First-principles data

SrFCl [P4/nmm, No. 129], using the BaFCl cell parameters by PBE0@PBE → theoretical smallest direct gap 7.132 eV
ordered Mg0.5Zn0.5O [P-4m2, No. 115], applied [100]–[001] shear of +1.5% by GW (G0W0 from PBE) → theoretical smallest direct gap 3.579 eV; vs measured: Mg0.5Zn0.5O (alloy, P63mc): band gap 4.5 eV (film)
ZrAl2BaO6 [P2_1/m, No. 11], using the BaAl2TiO6 cell parameters by HSE03 → theoretical smallest direct gap 4.040 eV
YCl3, two-dimensional structure, using the InCl3 cell parameters by PBE0@PBE → theoretical smallest direct gap 6.976 eV
ZrAl2CaO6 [R32, No. 155], under 4.5 GPa pressure by HSE06@PBE → theoretical smallest direct gap 5.746 eV
Sn2Zr2TeS3Se4, two-dimensional structure by HSE06@PBE → theoretical smallest direct gap 0.655 eV
In3GaSe3S, sheet, -1.5% biaxial strain in its plane by HSE06@PBE → theoretical smallest direct gap 2.686 eV
ZnTe [P6_3mc, No. 186] by HSE06@PBE → theoretical smallest direct gap 1.937 eV; vs measured: ZnTe (sphalerite, F-43m): band gap 2.25 eV (at Γ)
cristobalite-type AlPO4 [I-4, No. 82] by HSEsol → theoretical smallest direct gap 7.448 eV
ScGeBi3Se7 [P3m1, No. 156], applied [0001]–[11-20] shear of +5.4% by HSEsol → theoretical smallest direct gap 1.025 eV
TiFe2BaO6 [R3, No. 146] by HSE06 → theoretical smallest direct gap 3.060 eV, largest spin moment on one atom 4.108 μB
MgNaBO3 [C2/c, No. 15], +1% axial strain along [100] at fixed cross-section by HSE06@PBE → theoretical smallest direct gap 5.318 eV
BaPbHf2O6 [P4/mmm] by PBEsol → theoretical smallest direct gap 3.660 eV
InGaBiCl [P63mc] by HSE06@PBE → theoretical smallest direct gap 0.188 eV
GaInO3 [R3c, No. 161] by r2SCANh → theoretical smallest direct gap 3.317 eV; vs measured: GaInO3 (β-Ga2O3 type, C2/m): band gap 3.3 eV (approximate)
SnSi2Ge3 [Imm2, No. 44], under uniaxial strain of -2% in the [010] direction by HSE06 → theoretical smallest direct gap 1.127 eV